r2SCAN+rVV10 run on CsGaP (Immm, No. 71) finished: bulk modulus = 25 GPa
r2SCAN meta-GGA run on Hf2Ta2Al3 (P6/mmm, No. 191), (11-21) face finished: surface energy = 2.24 J/m²
r2SCAN+rVV10 run on Pb4SeBr6 (Cm, No. 8) finished: calculated band gap = 2.33 eV; vs expt.: Pb4SeBr6 (Imm2): optical gap 2.62 eV (at an unstated temperature)
r2SCAN+rVV10 run on Cs4MgF6 (R-3c, No. 167) finished: formation energy = -3.21 eV per atom
r2SCAN, against HSE06's band edges run on ordered Mg0.5Cd0.5SiAs2 (I-4, No. 82), B substituting for Si (B_Si) finished: defect's donor level, below the conduction-band bottom = 1.75 eV, defect's deepest level, from the nearer band edge = 0.22 eV, defect's acceptor level, above the valence-band top = 0.22 eV, defect's classical barrier to capture = 4.00 eV, peak energy of the acceptor's emission = 1.52 eV
r2SCAN+rVV10 run on AlSb15Br48 (Cm, No. 8), (22-1) face finished: surface energy = 0.16 J/m²
r2SCAN meta-GGA run on GdZn3 (Pnma, No. 62), (010) face finished: surface energy = 1.18 J/m²
r2SCAN+rVV10 run on Si3Te2Se (P-3m1, No. 164) finished: shear modulus = 46 GPa, Young's modulus = 109 GPa
r2SCAN meta-GGA run on Zr2GaC (P63/mmc), dilute O solute finished: heat of solution of O on C's site = -5.06 eV, heat of solution of O on C's site at saturation = 0.72 eV, change of volume by one atom of O on C's site = -4.1 Å³
r2SCAN+U run on Zn7Mo6O24 (P-1, No. 2) finished: volume = 13.8 Å³ per atom
r2SCAN meta-GGA run on Ce5Hf2O12 (C2/m, No. 12) finished: formation energy = -3.75 eV per atom
r2SCAN meta-GGA run on orthorhombic distrontium silicide finished: magnetic moment = 0.00 μB per atom